At the r2SCAN+rVV10 level, Zr₂Ru₃Ni [R-3m] shows a ΔH_f of -0.39 eV atom⁻¹.
At the GFN1-xTB (tight binding) level, In2PAs [P-3m1] (P-3m1 order with 25% unlike pairs) (remark: doubtful: it relaxed to a cell whose proportions differ from the given one's by over 8%) shows an atomic volume of 19.9 Å^3/atom.
At the DFT-PBEsol level, ordered Rb₀.₅K₀.₅HI₂ [I422] (ε_[100] = -1.5%, uniaxial) shows a calculated direct gap E_g,dir of 3.783 eV.
According to r2SCAN+D3(BJ), RhSeSO₈ [Cm] (at 2 GPa) has a largest single-site spin moment (m_max) of 0.572 Bohr magnetons.
At the WC level, UCoGa₅ [P4/mmm] (+3% [001] uniaxial strain, lateral dimensions fixed) shows a near-Fermi-level density of states (DOS, window half-width ≈ 0.2 eV) of 0.778 states/eV per atom.
According to mBEEF, Ga₂TaSbO₈ [Cmmm] (at 6 GPa) has an atomic volume of 10.6 Å^3/atom.
According to PET-MAD-S 1.6 (machine-learned potential), Al₇PAs₆ [R3m] (remark: without LO-TO splitting) has an ω_max(Γ) of 441 cm-1.
At the vdW-DF2 level, HgMoF₆ [R-3m] shows an atomic volume of 18.8 Å^3/atom.
According to DFT-PBEsol, barium titanium oxide [I4/m] has a harmonic mean of the directional hole effective masses of 2.203 mₑ.
At the DFT (r2SCAN) level, AgInSe2 [Amm2] shows an energy per atom referenced to the I-42d atomic arrangement of 84.92 meV/atom.
According to hybrid DFT (HSE06), CuAgPtNiAl₄ [Pmmm] has a ΔH_f of -0.52 eV atom⁻¹.
At the DFT (LDA) level, Co₄PtAl₅ [P4/mmm] shows a near-Fermi-level density of states (DOS, window half-width ≈ 0.2 eV) of 0.360 states/eV per atom.
According to hybrid DFT (HSE06), SnGa₄O₇ [Pc] has a calculated direct gap E_g,dir of 3.445 eV.
According to hybrid DFT (HSE06), TaRh₂Al [P4/mmm] (ε_[110] = -2%, uniaxial) has an atomic volume of 14.2 Å^3/atom.
According to DFT (r2SCAN), Hf₂PtNiGe₂ [R3m] (keeping the Ti₂PtNiGe₂ lattice) has a stiffness matrix element C13 of 167.9 GPa, a stiffness matrix element C33 of 382.8 GPa, a stiffness matrix element C44 of 93.78 GPa, a ν_H of 0.326, an aggregate compressional wave velocity V_P of 5.302 km/s and a S-wave velocity of the polycrystalline material of 2.696 km/s.
At the DFT (r2SCAN) level, NbIrCuAl [F-43m] shows an atomic volume of 14.6 Å^3/atom.
According to PET-MAD-S 1.6 (machine-learned potential), Zr2SC MAX phase [P63/mmc] has an atomic volume of 15.5 Å^3/atom. As measured, Zr2SC (P63/mmc) has a volume of 15.12 Å³/atom (diffraction).
At the r2SCANh level, P₈Se₁₁O [P1] shows a calculated band gap of 2.61 eV.
According to DFT (r2SCAN), La₃AsS₃ [P2₁/m] (ε_[001] = +0.8%, uniaxial) has an E_strain of 0.431 meV/atom and a σ (uniaxial, tension positive) of 0.588 GPa.
At the LAK level, Li₂CaZrAs₄ [P4mm] ((110) biaxial strain, ε_∥ = +1.5%, ε_⊥ = 0) shows a near-Fermi-level density of states (DOS, window half-width ≈ 0.2 eV) of 0.317 states/eV per atom, an E_strain of 3.680 meV/atom and a mean biaxial stress (tension positive) of 1.954 GPa.
At the PET-MAD-S 1.6 (machine-learned potential) level, Sn₃SSe₃Te₂ [P3m1] (P3m1-type order, 12% pairs of dissimilar atoms) (remark: doubtful: it includes the strain energy of another functional's geometry) shows a ΔH_f of -0.30 eV atom⁻¹.
According to DFT-PBEsol, YNi₂B₂ [Fddd] has a near-Fermi-level density of states (DOS, window half-width ≈ 0.2 eV) of 0.543 states/eV per atom.
According to DFT-PBEsol, Pd₃InSn₂ [P6/mmm] (keeping the Ni₃InSn₂ lattice) has a near-Fermi-level density of states (DOS, window half-width ≈ 0.2 eV) of 0.258 states/eV per atom, an arithmetic mean of the Voigt and Reuss shear moduli of 81.74 GPa, a VRH Young's modulus of 223.3 GPa, a stiffness matrix element C11 of 403.0 GPa, a stiffness matrix element C12 of 244.9 GPa and a stiffness matrix element C13 of 193.1 GPa.
At the GW (G0W0 from r2SCAN) level, Li2HgSiS2Se2 [Fmm2] shows a calculated direct gap E_g,dir of 2.992 eV.